Eu$_2$Pt$_2$Al$_5$Ga in Amm2 by MACE-MPA-0 (machine-learned potential) => ΔH$_f$ -0.8 eV per atom
hexagonal close-packed Lu(10$\bar{1}$0) surface, 9.1 Å film by DFT-PBE => WF 3.5 eV; vs lab value: Lu (hcp, P63/mmc): work function 3.3 eV
B2 RuAl in Pm-3m, neutral N interstitial, 32-atom cell, Ru-rich by MACE-MPA-0 (machine-learned potential) => formation energy 0.6 eV
SnPbSe$_2$ in P4/mmm by PET-MAD-S 1.6 (machine-learned potential) => arithmetic mean of the Voigt and Reuss shear moduli 23.78 GPa, Hill-averaged Young's modulus 61.29 GPa, mixing enthalpy with respect to Fm$\bar{3}$m PbSe and Fm$\bar{3}$m SnSe 4.767 meV per atom, Poisson's ratio (Hill) 0.289, longitudinal wave velocity of the polycrystalline aggregate 3.373 km/s, transverse sound velocity v$_t$ of the polycrystalline aggregate 1.839 km/s
C54 TiGe$_2$ in Fddd by DFT-PBEsol => ΔH$_f$ -0.5 eV per atom
LiF in Fm$\bar{3}$m by DFT-PBEsol => atomic volume 8 Å^3/atom; vs lab value: volume 8.17 Å³/atom (diffraction)
hexagonal GaP(10$\bar{1}$0) surface, 13.4 Å film by HSE06@PBE => ionization energy 5.7 eV; vs lab value: GaP (F-43m): ionisation energy 6.01 eV
InGaPAs in Pmm2 by DFT-r2SCAN => length of lattice vector a 4.060 Å, cell length b 4.086 Å, c lattice constant 5.819 Å, D$_{calc}$ 4.996 g/cm3, average distance from each atom to its closest neighbor 2.456 Å, average distance from Ga to its 4 nearest neighbors 2.435 Å
MgFe2O3 in I4/mmm by DFT (LDA) => total magnetic moment per atom 1.3 μB per atom
ScInN2 in P4/mmm, (110) surface, 9.2 Å film by DFT-HSE06 => EA 3.5 eV
Ta5Si3 in Fmmm, Sb substituting for Si (10-fold site), 1 in 12 by optB88-vdW => average DOS within approximately ±0.4 eV of the Fermi level 0.386 states/eV per atom
As$_2$Te$_3$ in C2/m, phosphorus replacing tellurium (P$_\text{Te}$) (site 2 of 3), 1 in 18 by DFT (LDA) (remark: doubtful: the k-points may have missed a band edge, or a crossing of bands) => calculated largest E$_g$ near the Fermi energy 0.295 eV, calculated energy gap between occupied and unoccupied states 0.000 eV; vs lab value: undoped As2Te3 (monoclinic, C2/m): band gap 1.0 eV (0 K)